When double perovskite WMgBa2O6 (Fm-3m, #225) is calculated with r²SCAN, the volumetric mass density is 7.20 g/cm3, the formation energy ΔEcp relative to the most competing phases is -54 meV per atom and the E_coh per atom is 6.09 eV atom⁻¹.

When Pd2BaRaP2 (P21, #4) is calculated with r²SCAN, the V/N is 24.6 Å^3/atom.

We ran r²SCAN on Nb2SnSb3 (Cm) and found that its V/N is 23.0 Å^3/atom.

We ran r²SCAN on Pd3Ba2Ge(10-11) (R-3m, #166) and found that its WF is 1.70 eV.

We ran HSE06 on Li2CsCl3 (I4/mmm, #139) and found that its calculated band gap is 6.80 eV.

We ran r²SCAN+rVV10 on CsLiS (P4/nmm) and found that its V/N is 25.4 Å^3/atom.

We ran PBE on NiBaAs (P63/mmc, #194) and found that its volumetric mass density is 6.18 g/cm3, its E_coh per atom is 3.93 eV atom⁻¹ and its total DOS at the Fermi energy is 0.96 per eV per atom.

We ran the study of a defect (r²SCAN+rVV10, against HSE06's band edges) on an interstitial hydrogen atom in InPb2I5 (I4/mcm, #140) and found that its defect formation energy at mid-gap under the most favorable growth conditions is 1.54 eV and its formation energy of H_i⁺ at the VBM relative to H2 gas is 0.33 eV.

When TaS2I2 (P-1, #2) is calculated with HSE06, the calculated direct gap Eg^dir is 2.29 eV.

We ran PBE on ordered Ba0.5Ca0.5Si (Pmmn, #59) and found that its magnetization M is 0.00 μ_B/atom.

When Rh5Nb (R-3m, #166) is calculated with PBE, the volumetric mass density is 11.56 g/cm3, the formation energy ΔEcp relative to the most competing phases is 19 meV per atom, the E_coh per atom is 6.27 eV atom⁻¹ and the total DOS at the Fermi energy is 0.97 per eV per atom.

We ran DD-RSH-CAM on ordered K0.2Na0.8Cl (R-3m, #166) and found that its offset of the lowest direct gap above the band gap calculated with DD-RSH-CAM is 0.00 eV.

We ran PET-MAD, on structures that it relaxed and DFT didn't on the (11-21) surface of Y3CuAg2In3 (P-62m) (remark: on the YAg side of (11−21), nearest to Y) and found that its dissociative adsorption barrier of gas-phase N2 (MLIP, on MLIP-relaxed structures) is 0.03 eV, its ΔE‡(N2* dissociation, MLIP//MLIP) is 0.87 eV and its dissociative adsorption energy of N2 with fragments on neighboring sites, relaxed and evaluated with a machine-learned potential is -1.50 eV.

When Cd2HgF6 (I4/mmm, #139) is calculated with HSE06, the calculated band gap is 4.07 eV.

When SiO2 of zeolite framework type ATO at a temperature of 313 K and a pressure of 3.4 bar (CF4 diluted to 10% in N2, regeneration pressure 0.02 bar) is calculated with our DFT code (PBE-D4), the working capacity ΔN is 0.490 mmol/g and the fraction released is 70.4 %.

We ran VASP (PBEsol) on SnS:Na ([Na] = 10^18.8 cm⁻³, growth temperature 500 °C, anion share 1) and found that its log10 of the hole concentration in cm⁻³ is 19.71, its acceptor level measured from the valence-band edge is 0.00140 eV, its log10 of the compensating charge concentration in cm⁻³ is 12.11 and its dopant supersaturation is -0.440 eV.

When Sc4C2PI (R-3m, #166) is calculated with r²SCAN, the magnetization M is 0.00 μ_B/atom.

We ran HSE06 on BaO2H2 (Pnma, #62) and found that its calculated band gap is 5.76 eV.

We ran HSE (33% exact exchange) with charged-cell correction on SnSe:Ag ([Ag] = 10^15 cm⁻³, growth temperature 500 °C, anion share 1) and found that its acceptor level measured from the valence-band edge is 0.000865 eV.

We ran r²SCAN on Ag2AcBa(101) (P21/m, #11) and found that its WF is 2.25 eV.

When Rb5TeCl3 (P4/mmm, #123) is calculated with r²SCAN+rVV10, the V/N is 36.2 Å^3/atom.

We ran HSE (33% exchange) defect energies with mass action on ZnTe:P ([P] = 10^17 cm⁻³, growth temperature 900 °C, anion share 0.4) and found that its log10 of the hole concentration in cm⁻³ is 17.03 and its dopant supersaturation is -1.01 eV.

We ran r²SCAN+rVV10 on beta-GaS(0001) and found that its ionization potential is 6.18 eV. Experimentally, GaS (P63/mmc) has an ionisation energy of 6.5 eV (ultraviolet photoemission in ultrahigh vacuum).

We ran r²SCAN on Mo2N3(011) (C2/m, #12) and found that its surface formation energy is 2.55 J/m^2.